Calculated properties

HSE run on In2NAs (space group P3m1), +3% biaxial strain in the (10-10) plane finished: near-Fermi-level density of states (DOS, window half-width ≈ 0.2 eV) = 0.122 states/eV per atom
WC run on CoNi2Ga (space group P4/mmm, No. 123), -1% [001] uniaxial strain finished: near-Fermi-level density of states (DOS, window half-width ≈ 0.2 eV) = 1.191 states/eV per atom, avg. Fermi velocity vF = 1.878 10⁵ m/s, spin polarization around the Fermi energy = -75.90 %, maximum atom-resolved spin moment = 1.345 Bohr magnetons
LDA run on FePd3 (space group I4/mmm, No. 139) finished: near-Fermi-level density of states (DOS, window half-width ≈ 0.2 eV) = 0.854 states/eV per atom, avg. Fermi velocity vF = 2.747 10⁵ m/s, spin polarization around the Fermi energy = -43.67 %, maximum atom-resolved spin moment = 3.137 Bohr magnetons [measured: FePd3 (Cu3Au type, Pm-3m): ordered moment = 2.72 μB (for Fe, ordered state)]
LAK run on ZrIrZnIn (space group F-43m, No. 216), +2% [110] uniaxial strain, lateral dimensions fixed finished: near-Fermi-level density of states (DOS, window half-width ≈ 0.2 eV) = 0.116 states/eV per atom
HSE run on Ba2NaO3 (space group Immm, No. 71) finished: near-Fermi-level density of states (DOS, window half-width ≈ 0.2 eV) = 0.873 states/eV per atom
HSE run on Zr6BSi2 (space group P-62m, No. 189), constrained to the Ti6BSi2 lattice finished: near-Fermi-level density of states (DOS, window half-width ≈ 0.2 eV) = 0.662 states/eV per atom
MS-PBEl run on PdPtGe (space group P4/nmm, No. 129) finished: near-Fermi-level density of states (DOS, window half-width ≈ 0.2 eV) = 0.153 states/eV per atom
v2-sregTM run on Rh4AgLi (space group Pmmm, No. 47), strained +3.6% in shear between [010] and [001] finished: near-Fermi-level density of states (DOS, window half-width ≈ 0.2 eV) = 1.143 states/eV per atom
HSE run on CuInSn (space group P63mc, No. 186), constrained to the AuInSn lattice finished: near-Fermi-level density of states (DOS, window half-width ≈ 0.2 eV) = 0.417 states/eV per atom
GGA-PBEsol run on Mg5Ni (space group P4/mmm, No. 123) finished: near-Fermi-level density of states (DOS, window half-width ≈ 0.2 eV) = 0.439 states/eV per atom, polarization-averaged intraband plasma energy = 6.539 eV, Drude plasma frequency for light polarized in the basal plane = 6.544 eV, Drude plasma energy ħω_p along the c axis = 6.529 eV, directionally averaged resistivity–mean free path product = 10.29 10⁻¹⁶ Ω m², basal-plane resistivity scaling figure of merit (ρ0λ) = 9.981 10⁻¹⁶ Ω m²
r²SCAN run on ordered Hf0.5Zr0.5MoN2 (space group P2/m, No. 10) finished: near-Fermi-level density of states (DOS, window half-width ≈ 0.2 eV) = 0.303 states/eV per atom
GGA-PBEsol run on Ag4Pt2GaSi (space group P-6m2, No. 187), constrained to the Mg4Pt2GaSi lattice finished: near-Fermi-level density of states (DOS, window half-width ≈ 0.2 eV) = 0.412 states/eV per atom
mBEEF run on YHfCu4 (space group P4/mmm, No. 123) finished: near-Fermi-level density of states (DOS, window half-width ≈ 0.2 eV) = 0.414 states/eV per atom
GW (G0W0@PBE) run on LiAl2 (space group Fm-3m, No. 225) finished: near-Fermi-level density of states (DOS, window half-width ≈ 0.2 eV) = 0.365 states/eV per atom, avg. Fermi velocity vF = 11.32 10⁵ m/s
AM05 run on AgCuZnGeTe4 (space group I-4, No. 82) finished: near-Fermi-level density of states (DOS, window half-width ≈ 0.2 eV) = 0.111 states/eV per atom
r²SCAN run on Lu2Pt2Al (space group Immm), on the lattice of Lu2Ni2Al finished: near-Fermi-level density of states (DOS, window half-width ≈ 0.2 eV) = 0.529 states/eV per atom
BLYP+SOC run on ordered W1.5Mo0.5Ru (space group P4/mmm, No. 123), constrained to the Nb3MoRu2 lattice finished: near-Fermi-level density of states (DOS, window half-width ≈ 0.2 eV) = 1.433 states/eV per atom
rMS-RPBEl run on MgTiAg4 (space group Cmmm, No. 65) finished: near-Fermi-level density of states (DOS, window half-width ≈ 0.2 eV) = 0.437 states/eV per atom
rSCAN run on HfCo3B (space group Pm-3m, No. 221) (remark: doubtful: the average over energy may be far from the value at the Fermi level itself, and can even change the other way) finished: near-Fermi-level density of states (DOS, window half-width ≈ 0.2 eV) = 0.335 states/eV per atom
BEEF-vdW run on Ag3Al5 (space group Amm2, No. 38) finished: near-Fermi-level density of states (DOS, window half-width ≈ 0.2 eV) = 0.338 states/eV per atom
GGA-PBEsol run on TaRu5 (space group P4/mmm, No. 123), constrained to the TaCu5 lattice finished: near-Fermi-level density of states (DOS, window half-width ≈ 0.2 eV) = 0.995 states/eV per atom, polarization-averaged intraband plasma energy = 7.678 eV, Drude plasma frequency for light polarized in the basal plane = 8.377 eV, Drude plasma energy ħω_p along the c axis = 6.042 eV, directionally averaged resistivity–mean free path product = 4.883 10⁻¹⁶ Ω m², basal-plane resistivity scaling figure of merit (ρ0λ) = 4.012 10⁻¹⁶ Ω m²
HSE run on MgY2Au (space group P4/mmm, No. 123) finished: near-Fermi-level density of states (DOS, window half-width ≈ 0.2 eV) = 0.587 states/eV per atom, avg. Fermi velocity vF = 4.728 10⁵ m/s, polycrystalline shear modulus in the Voigt-Reuss-Hill approximation = 33.79 GPa, modulus of elasticity (Hill average) = 85.30 GPa, single-crystal elastic constant C11 = 103.3 GPa, single-crystal elastic constant C12 = 50.60 GPa
r²SCAN run on Ta2WSiC4 (space group P3m1) finished: near-Fermi-level density of states (DOS, window half-width ≈ 0.2 eV) = 0.457 states/eV per atom
r2SCAN+rVV10 run on GaAlNP (space group P2221) (remark: doubtful: the average over energy may be far from the value at the Fermi level itself, and can even change the other way) finished: near-Fermi-level density of states (DOS, window half-width ≈ 0.2 eV) = 0.048 states/eV per atom
r2SCAN+rVV10 run on Mg2CuIn (space group Cmmm, No. 65) finished: near-Fermi-level density of states (DOS, window half-width ≈ 0.2 eV) = 0.270 states/eV per atom, avg. Fermi velocity vF = 10.54 10⁵ m/s
GGA-PBEsol run on Zr3Te (space group Pm-3m, No. 221) finished: near-Fermi-level density of states (DOS, window half-width ≈ 0.2 eV) = 1.181 states/eV per atom, polarization-averaged intraband plasma energy = 5.107 eV, directionally averaged resistivity–mean free path product = 8.421 10⁻¹⁶ Ω m²
HSE06+D3(BJ) run on Al2ZrN2 (space group R-3m, No. 166), constrained to the Sc2ZrN2 lattice finished: near-Fermi-level density of states (DOS, window half-width ≈ 0.2 eV) = 0.154 states/eV per atom
HSE06+D3(BJ) run on As5P3 (space group P3m1), +2% uniaxial strain along [11-20] finished: near-Fermi-level density of states (DOS, window half-width ≈ 0.2 eV) = 0.126 states/eV per atom, strain-induced change in total energy = 3.633 meV/atom, uniaxial stress σ (positive in tension) = 2.705 GPa
HSE run on Ba3MgO (space group Pm-3m) finished: near-Fermi-level density of states (DOS, window half-width ≈ 0.2 eV) = 0.778 states/eV per atom
OFR2 run on TaIrRhZn (space group I-4m2, No. 119), +1.5% [001] uniaxial strain, lateral dimensions fixed finished: near-Fermi-level density of states (DOS, window half-width ≈ 0.2 eV) = 0.312 states/eV per atom, avg. Fermi velocity vF = 6.946 10⁵ m/s, strain-induced change in total energy = 3.493 meV/atom, uniaxial stress σ (positive in tension) = 5.239 GPa
HSE12s run on C40 VSi2 (space group P6222), +2.25% shear strain between [11-20] and [1-100] finished: near-Fermi-level density of states (DOS, window half-width ≈ 0.2 eV) = 0.373 states/eV per atom, strain-induced change in total energy = 3.497 meV/atom, stress in shear = 4.079 GPa
r²SCAN run on CaFe2As2 (space group P-3m1) (remark: not the ground state) finished: near-Fermi-level density of states (DOS, window half-width ≈ 0.2 eV) = 0.536 states/eV per atom, spin polarization around the Fermi energy = -6.88 %, maximum atom-resolved spin moment = 3.010 Bohr magnetons [measured: CaFe2As2 (orthorhombic low-temperature phase, Fmmm): ordered moment = 0.8 μB (single crystal, for Fe, neutron diffraction)]